Computed values

compound, space group, theory, shear modulus [GPa], Young's modulus [GPa], experiment
H5BNCl, Cmc21, r2SCAN+rVV10, 8, 19, -
GaIn7Te4Se16, I-4, r2SCAN+rVV10, 19, 45, -
B6P, R-3m, r2SCAN+rVV10, 203, 460, "shear modulus = 205 GPa (polycrystal, derived from nanoindentation modulus and X-ray bulk modulus), Young's modulus = 454 GPa (polycrystal, nanoindentation)"
LaHBr, R-3m, r2SCAN+D4, 12, 31, -
Sr4As3, Pbam, r2SCAN+rVV10, 25, 61, -
Fe3Zr2Ge, P63/mmc, PBEsol, 96, 245, -
Nb5LiO8, P21/c, r2SCAN, 49, 130, -
NiAg2Sr2O2Se2, I4/mmm, r2SCAN+rVV10, 43, 110, -
RuPb31Se32, Fmm2, r2SCAN+rVV10, 27, 69, -
InNi2La2, P4/mbm, r2SCAN+rVV10, 29, 75, -
Mn15Li6O32, P-1, r2SCAN+U, 63, 161, -
Rh3Ni3Ta2, Pmmm, r2SCAN, 126, 327, -
InIrGd, P-62m, r2SCAN+rVV10, 40, 108, -
MnSn4Se5, I4, r2SCAN, 17, 43, -
CrZnO4, Cmcm, r2SCAN, 43, 109, -
ZnMnTeO6, P-31c, r2SCAN, 67, 175, -